Calculated properties

GaAl4N2P3 (I-4m2, no. 119) by DFT-PBEsol => min. optical phonon freq. at Γ (imag. as negative) 87.29 cm^-1
Pb2CdS2Se (P3m1) by DFT-HSE06 => volume 25.3 Å^3/atom
WC-type NbN (P-6m2), -3% biaxial strain in the (10-10) plane, other dimensions held by DFT-PBEsol => electron-phonon mass enhancement parameter λ 0.112, electron mean free path at room temperature 22.75 nm; vs observed: unstrained NbN (phase not stated): electron–phonon coupling constant = 0.95 (femtosecond pump-probe reflectivity)
α-NSe by rVV10 => min. optical phonon freq. at Γ (imag. as negative) 32.49 cm^-1
Li4SrBi2 (R-3m) by PET-OMAD-S (machine-learned potential) => incompressibility 26 GPa
SrCdO2 (Pnma, no. 62) by DFT-r2SCAN => density 6.372 g cm⁻³, mean NN distance 2.318 Å, unit-cell parameter a 5.973 Å, lattice constant b 3.459 Å, c lattice constant 11.71 Å, average nearest-neighbor distance at the 4-coordinate Cd site 2.256 Å
TaRuGe (P-6m2, no. 187) by DFT-r2SCAN (remark: without LO-TO splitting) => highest phonon wavenumber at q = 0 (without LO–TO splitting) 274 cm^-1
Sr2OPo (P4/nmm, no. 129) by DFT-PBEsol => min. optical phonon freq. at Γ (imag. as negative) 38.97 cm^-1, direction-averaged optical dielectric constant 6.081, orientationally averaged refractive index in the long-wavelength limit 2.466
Al5N2P2As (Imm2, no. 44) by HISS => calculated band-gap energy 2.17 eV
Pb3SnS4 (R-3m, no. 166), under 6 GPa pressure by DFT (LDA) => min. optical phonon freq. at Γ (imag. as negative) 51.45 cm^-1
Ag2CdTiTe4 (I-42m) by DFT-HSE06 => ΔEf -0.44 eV/atom
V3Zn6Al2Ga (C2/m, no. 12), (001)-plane biaxial strain: -1.5% by PET-OMat-S (machine-learned potential) (remark: without LO-TO splitting) => highest phonon wavenumber at q = 0 (without LO–TO splitting) 349 cm^-1
TiVAl2 (I4/mmm) by DFT-PBEsol => min. optical phonon freq. at Γ (imag. as negative) 173.8 cm^-1, phonon contribution to the basal-plane electrical resistivity at room temperature 21.74 μΩ-cm, phonon-induced electrical resistivity in the c direction at room temperature 23.59 μΩ-cm, electron-phonon mass enhancement parameter λ 0.432, electron mean free path at room temperature 5.534 nm
Cd3PbSeTe3 (R3m) by DFT-r2SCAN => ΔEf -0.51 eV/atom
V2AlC MAX phase, (10-10)-plane biaxial strain: -0.5% by DFT-r2SCAN => c lattice constant 13.05 Å, density 4.984 g cm⁻³, mean NN distance 2.181 Å, minimum distance from V to its nearest neighbors 2.005 Å, longest V–X distance (X = first-shell neighbor) 2.011 Å, strain component in the direction normal to (10-10) 0.281 %; vs observed: unstrained V2AlC (MAX phase, P63/mmc): density = 4.87 g/cm³ (single crystal, theoretical density from lattice constants); unstrained V2AlC (P63/mmc): a = 2.916, c = 13.13 Å
infinite-layer BaCuO2 by DFT-PBEsol (remark: without LO-TO splitting) => highest phonon wavenumber at q = 0 (without LO–TO splitting) 442 cm^-1
FeCoSi4 (I422, no. 97) by DFT-HSE06 => Debye temperature from elastic wave velocities 704.5 K
Mg2SeTe (I-42d, no. 122), (100)-plane biaxial strain: -1.5% by DFT-PBEsol => calculated band-gap energy 2.26 eV
Al2SiS (I-42d, no. 122) by DFT-HSE06 (remark: doubtful: it includes the strain energy of another functional's geometry) => ΔEf -0.42 eV/atom
ScAgCd2 (Fm-3m), +1.6% biaxial strain in the (111) plane, other dimensions held by DFT-HSE06 => min. optical phonon freq. at Γ (imag. as negative) 89.75 cm^-1
Sn2GeSe3 (P3m1, no. 156) by DFT (LDA) (remark: without LO-TO splitting) => highest phonon wavenumber at q = 0 (without LO–TO splitting) 180 cm^-1
B1 ZnO, uniaxial strain ε = +0.5% along [001] by rigid-ion Morse (force field) (remark: without LO-TO splitting) => highest phonon wavenumber at q = 0 (without LO–TO splitting) 337 cm^-1; vs observed: unstrained ZnO (P63mc): highest zone-centre phonon = 551.7 cm⁻¹ (single crystal, 10 K, inelastic neutron scattering)
V5In (Cmmm) by TM => average DOS within approximately ±0.2 eV of the Fermi level 0.801 states/eV per atom
ZnRuAs (P-62m, no. 189) by DFT-PBEsol => calculated band-gap energy 0.00 eV